## t-HfO2
DD-RSH-CAM results
theoretical E_g (direct): 7.399 eV
lab value: HfO2 (monoclinic, P21/c): smallest direct gap 5.61 eV (powder, 300 K, diffuse reflectance)

## Ti2Ru3Bi2 (R3m)
r²SCAN+SOC results
theoretical E_g (direct): 0.557 eV

## NaBaAlH6 (F-43m)
EV93 results
theoretical E_g (direct): 3.707 eV

## ordered Mg0.5Cd0.25Zn0.25Te (P-4m2)
N12-SX results
theoretical E_g (direct): 2.442 eV

## ZnS (P3m1), biaxial ε_∥ = -0.5%, (10-10) plane
DD-r²SCANH results
theoretical E_g (direct): 3.927 eV
lab value: unstrained ZnS (sphalerite, F-43m): band gap 3.67 eV

## Al2NP (P3m1), +0.8% biaxial strain in the (11-20) plane
mBJ results
theoretical E_g (direct): 0.221 eV

## SrAgBi (P63mc), same cell size and shape as CaAgBi
HSE06 results
theoretical E_g (direct): 0.426 eV

## BaZnO2 (Cmcm)
r2SCAN results
theoretical E_g (direct): 2.808 eV

## TiGeO4 (P-421m)
HLE17 results
theoretical E_g (direct): 1.783 eV

## SnSi5 (P3m1)
r2SCAN results
theoretical E_g (direct): 0.671 eV

## BaMgF4 (Cmc21)
HSE06 results
theoretical E_g (direct): 9.330 eV
lab value: optical gap 9.5 eV (absorption onset from transmission and excitation spectra)

## VNIBr3 (P-1)
LDA results
theoretical E_g (direct): 0.890 eV

## CsK2As (Fm-3m), same cell size and shape as CsK2Sb
HSEsol results
theoretical E_g (direct): 0.867 eV

## ScC3O6H3 (R3m), same cell size and shape as YC3O6H3
PBEsol results
theoretical E_g (direct): 3.298 eV

## InAl5N6 (P3m1)
LAK results
theoretical E_g (direct): 2.148 eV

## HfSn4S3Se7 (P3m1)
HSEsol results
theoretical E_g (direct): 1.405 eV

## AlB2P2As (I-4m2), +2% (001) biaxial strain, out-of-plane dimension fixed
HSEsol results
theoretical E_g (direct): 1.416 eV

## Sr2ScTaO6 (P4/mmm), same cell size and shape as Ba2ScTaO6
HSEsol results
theoretical E_g (direct): 4.536 eV

## LiSr2AgO4 (P4/mmm), -1.5% [001] uniaxial strain
rVV10 results
theoretical E_g (direct): 0.594 eV

## CsPdBr3 (C2/m), +1.5% biaxial strain in the (100) plane
HSE06 results
theoretical E_g (direct): 2.605 eV

## InAlS3 (R3m), biaxial ε_∥ = +2.25%, (0001) plane
rev-vdW-DF2 results
theoretical E_g (direct): 1.562 eV

## ordered In0.5Ga0.5P0.25Sb0.75 (Cm)
HSE06 results
theoretical E_g (direct): 0.605 eV

## CaY2SnO6 (R3), +4.5% (10-10) biaxial strain, out-of-plane dimension fixed
evGW0@r²SCAN results
theoretical E_g (direct): 5.313 eV

## HfSiO4 (I41/amd), ε = +1.5% along [001], all other strain components zero
B3PW91 results
theoretical E_g (direct): 7.788 eV
strain energy: 3.419 meV per atom
uniaxial tensile stress (negative in compression): 7.173 GPa

## Rb2PtSe2 (Immm)
HSE06 results
theoretical E_g (direct): 2.667 eV

## ordered InP0.75As0.25 (P3m1)
r²SCAN+SOC results
theoretical E_g (direct): 0.667 eV

## 33R-SiC, biaxial ε_∥ = -1%, (11-20) plane
DD-r²SCANH results
theoretical E_g (direct): 4.414 eV
lab value: unstrained SiC (cubic, F-43m): smallest direct gap 6.0 eV (300 K)

## Al2ZnGeO6 (R3), same cell size and shape as Sc2ZnGeO6
HISS+SOC results
theoretical E_g (direct): 5.662 eV

## TlCuHfSe3 (Cmcm)
HSE03 results
theoretical E_g (direct): 1.011 eV

## Cd2HfO4 (C2/m)
MVS results
theoretical E_g (direct): 2.634 eV

## MgZn2O3 (P3m1)
PBEsol results
theoretical E_g (direct): 1.183 eV
lab value: MgZn2O3 (alloy, P63mc): band gap 3.99 eV (film, optical transmission)

## MgB2C2 (Pnnm)
OFR2 results
theoretical E_g (direct): 1.790 eV